BaNb6O16 (Amm2) by HSE06 -> volume 13.0 Å³ per atom
rock-salt CdS (Fm-3m), (110) biaxial strain, ε = -4.5% by PBEsol -> volume 18.9 Å³ per atom [observed: unstrained CdS (F-43m): volume = 24.81 Å³/atom (diffraction)]
LiTaSe3 (Pnma) by PBEsol -> volume 21.1 Å³ per atom
TiMoCo6 (Fm-3m) by r2SCAN -> volume 11.1 Å³ per atom